DFT results

Calculations on wz-AlN with a cation-site B concentration of 4.17% ((0001) film at +1% biaxial strain, one quasi-random Al46B2N48 cell, uniform polarization reversal through the layered hexagonal structure) with r²SCAN yield a spontaneous polarisation along c, taken as half the switched charge of 132.2 μC cm⁻².
With r²SCAN, we obtain for Zn at the Σ17(410)[001] STGB in fcc Cu (substituting on the most compressed Cu site, one solute atom per 0.79 nm²) (remark: this method missed its lab check) an impurity segregation energy with respect to the substitutional position in bulk Cu (negative = attractive) of 0.03 eV.
With r2SCAN+rVV10, we obtain for an isolated slab with 2 metal-atom layers built from bulk P42/nmc ZrO₂ in the (001) orientation (indexed on a 3.6 × 3.6 × 5.2 Å cell, with 2 H2O taken up on each face per 26 Å² cell) (remark: not checked against measurements; the film left that phase as it relaxed, and what it became depends on the search) a d_1,2 (cation layers numbered from the surface, mean of both surfaces) of 2.546 Å.
Calculations on CF₂O(a) → CFO(a) + F(a) on the Ru(0001) facet with harmonic transition-state theory on optB88-vdW//rev-vdW-DF2 (remark: the same calculation in rev-vdW-DF2 missed its lab check on barriers) yield a log₁₀ of the forward rate constant kf (s⁻¹) at 200 °C of 11.9, a log₁₀ of the forward rate constant kf (s⁻¹) at 300 °C of 12.0, a log₁₀ of the forward rate constant kf (s⁻¹) at 400 °C of 12.0, a log10 of the site-normalized backward rate constant in s⁻¹ at unit coverages, 300 °C of 2.7 and a log10 of the reactive sticking probability at 300 °C of 0.0.
With r2SCAN-D4//ωB97X-D3(BJ), we obtain for the gas-phase dissociative ionization e⁻ + Mo(NtBu)2F2 → Mo(NtBu)2F + F⁺ + 2 e⁻ (remark: not checked against measurements) a thermodynamic threshold (T = 0 K) of 23.12 eV.
Calculations on a Zn atom (bonded to 4 O; 2.56 Å from the defect) at interstitial H (charge +1; as a hydroxyl; nearest metals Zn at 2.4 Å, Zn at 2.6 Å, In at 2.6 Å, In at 2.8 Å and In at 3.0 Å) in a-In-Zn-O (cation ratio In:Zn = 1:1) with r²SCAN (remark: not checked against measurements; a learned potential made the glass; without the cell's charged background, about 0.2 eV higher per unit of positive charge; with the core hole its sign may differ) yield an initial-state contribution to the Zn 1s binding energy shift from the average over Zn atoms in the defect-free film of 0.39 eV and a ΔEB(Zn 1s, initial state) with respect to the same site in the defect-free cell of 0.18 eV.
With HSE, we obtain for interstitial W in wurtzite GaN [P63mc] (net spin 2 μB at charge +2 and 1 μB at charge +1, in a metastable form at charge +1) (remark: such values missed their lab check) an emission FWHM at 0 K for hole capture in charge state +1 of 0.37 eV.
Calculations on the reaction Zr* + 4 F* + 2 PMe3(g) → ZrF4(PMe3)2(g) at the added Zr atom (originally bonded to 6 F) on β-ZrF4(100) with one added ZrF4 unit (1.54 nm² cell) with rev-vdW-DF2//r2SCAN+rVV10 (remark: not checked against measurements) yield an overall energy of reaction per atom etched of -0.07 eV.
With r²SCAN, we obtain for A15 Nb₃Te a length of lattice vector a of 5.269 Å. When it is measured, a = 5.261 Å.
With RPBE//rev-vdW-DF2, we obtain for an adlayer of atomic N on Co/Si-terminated CoSi(100) (1.17 nm² cell) (remark: not checked against measurements; the surface itself rearranges; at best metastable in rev-vdW-DF2; may be far too high, as forms that rebuild the surface were set aside) an average formation energy per adsorbate at a coverage of 11.1 nm⁻², relative to gas-phase N₂ of 0.52 eV and an average formation energy per adsorbate at a coverage of 12.8 nm⁻², relative to gas-phase N₂ of 0.56 eV.
Calculations on TiAl(110) (γ phase, Al termination) with Ti on one top-plane Al site (indices of the four-atom cell) with rev-vdW-DF2 yield a z(Ti) − z(top atoms of clean surface) of 0.10 Å, a displacement Δr of Ti from its nominal lattice site of 0.10 Å, a shortest Ti–Al distance of 2.79 Å, a Ti–Ti separation to the closest titanium atom of 2.79 Å, a Bader charge of the titanium atom of 0.34 e and a Δr_max (host atoms) of 0.06 Å.
With RPBE, we obtain for the jump of one host Ru atom into a neighboring Ru vacancy in RuSi [Pm-3m] (2.91 Å jump with fractional vector 1, 0, 0) (remark: not checked against measurements) an activation barrier for the jump of 3.62 eV.